- CaHfN₂ (#166), Mg-on-Ca substitution, 1 in 16: PBEsol computed widest gap near the Fermi level 0.485 eV, computed gap between filled and empty levels 0.485 eV
- Cs4ClI3 (Cmmm): HSE06 computed widest gap near the Fermi level 4.811 eV, computed gap between filled and empty levels 4.811 eV
- MnS (#119), In-on-Mn substitution, 1 in 16: HSE12 computed widest gap near the Fermi level 2.257 eV, computed gap between filled and empty levels 0.855 eV, net spin moment of the cell 4 μB, largest spin moment on one atom 4.493 μB
- Sr₂H₃B₅O₁₁ (#5), neutral interstitial B, 42-atom cell: r²SCAN+D3(BJ) computed widest gap near the Fermi level 3.579 eV, computed gap between filled and empty levels 1.989 eV
- ordered Mg₀.₂Zn₀.₈Se₀.₈Te₀.₂ (#8): PBEsol computed widest gap near the Fermi level 1.171 eV, computed gap between filled and empty levels 1.171 eV
- scheelite-type ScVO₄, In-on-Sc substitution, 1 in 4: HSE06 computed widest gap near the Fermi level 3.852 eV, computed gap between filled and empty levels 3.852 eV; vs experimental value: undoped ScVO4 (I41/amd): optical gap = 3.49 eV (77 K, lowest band of the luminescence excitation spectrum)
- scheelite-type SrMoO₄ (#88), Cd-on-Sr substitution, 1 in 4: HSE06 computed widest gap near the Fermi level 4.746 eV, computed gap between filled and empty levels 4.746 eV
- monoclinic AlNbO₄, As-on-Al substitution, 1 in 6: PBEsol computed widest gap near the Fermi level 1.969 eV, computed gap between filled and empty levels 1.969 eV
- CsRb₂Ag₃As₂ (#166), neutral Rb on the Cs site, 32-atom cell: r²SCAN0 computed widest gap near the Fermi level 2.727 eV, computed gap between filled and empty levels 2.727 eV
- cordierite (Mg₂Al₄Si₅O₁₈), neutral Al vacancy defect (site 2 of 2), 58-atom cell: HSE06 computed widest gap near the Fermi level 3.369 eV, computed gap between filled and empty levels 1.329 eV, net spin moment of the cell 3 μB, largest spin moment on one atom 0.731 μB
- Zn₇S₅Te₂ (#8), neutral interstitial S, 28-atom cell: optB88-vdW computed widest gap near the Fermi level 1.159 eV, computed gap between filled and empty levels 1.159 eV
- Sr₂GeO₄ (#40): r²SCAN+rVV10 computed widest gap near the Fermi level 3.893 eV, computed gap between filled and empty levels 3.893 eV
- cubic Hf₃N₄, Pd-on-Hf substitution, 4.17% Pd: AK13 (remark: doubtful: the moment doesn't fit the electron count, so bands are partly filled on this k-mesh) computed widest gap near the Fermi level 0.566 eV, computed gap between filled and empty levels 0.000 eV; vs experimental value: undoped Hf3N4 (I-43d): band gap = 2.05 eV (soft X-ray absorption and emission spectroscopy)
- Ag₃AsS₄ (#31), Re-on-As substitution, 1 in 4: AK13 computed widest gap near the Fermi level 0.748 eV, computed gap between filled and empty levels 0.748 eV
- zinc-blende HgSe, Sn-on-Hg substitution, 1 in 16: PBE0-1/3 computed widest gap near the Fermi level 1.218 eV, computed gap between filled and empty levels 1.218 eV; vs experimental value: undoped HgSe (F-43m): band gap = 0.0 eV (zero-gap material)
- Ba₂IrZnO₆ (#225): optB88-vdW (remark: not the ground state; doubtful: the moment doesn't fit the electron count, so bands are partly filled on this k-mesh) computed widest gap near the Fermi level 0.545 eV, computed gap between filled and empty levels 0.000 eV
- open-framework Si (Si24) (#63), substitutional Co (site 1 of 3), 1 in 60: HSE06 computed widest gap near the Fermi level 0.546 eV, computed gap between filled and empty levels 0.546 eV, net spin moment of the cell 1 μB, largest spin moment on one atom 1.761 μB; vs experimental value: undoped Si (orthorhombic o-Si24 (CAS zeolite type), Cmcm): band gap = 1.3 eV (quasidirect, approximate)
- Cd₆HgTe₇ (#160), neutral Te vacancy defect (site 3 of 7), 42-atom cell: HSE06 computed widest gap near the Fermi level 1.072 eV, computed gap between filled and empty levels 1.072 eV
- chalcostibite CuSbS₂ (#62): HSE06 computed widest gap near the Fermi level 1.693 eV, computed gap between filled and empty levels 1.693 eV; vs experimental value: band gap = 1.4 eV (powder, diffuse reflectance)
- BaLa₂O₄ (#227), Sr-on-Ba substitution, 1 in 4: DD-r²SCANH computed widest gap near the Fermi level 6.043 eV, computed gap between filled and empty levels 6.043 eV
- chalcopyrite CuInTe₂: MVS computed widest gap near the Fermi level 1.333 eV, computed gap between filled and empty levels 1.333 eV; vs experimental value: band gap = 0.95 eV (chalcopyrite, 298 K)
- ZrO₂ (#137), W-on-Zr substitution, 1 in 8: HSE06 computed widest gap near the Fermi level 2.611 eV, computed gap between filled and empty levels 2.510 eV, net spin moment of the cell 2 μB, largest spin moment on one atom 1.591 μB; vs experimental value: undoped ZrO2 (tetragonal, P42/nmc): band gap = 5.8 eV
- ordered Ge₀.₆Si₀.₄ (#119), neutral Si vacancy defect (site 1 of 2), 30-atom cell: HSE06 computed widest gap near the Fermi level 0.224 eV, computed gap between filled and empty levels 0.000 eV; vs experimental value: Ge0.6Si0.4 (alloy, amorphous): optical gap = 1.41 eV (film, hydrogenated alloy)
- Sr₃InCrO₆ (#167): PBEsol (remark: not the ground state) computed widest gap near the Fermi level 0.909 eV, computed gap between filled and empty levels 0.909 eV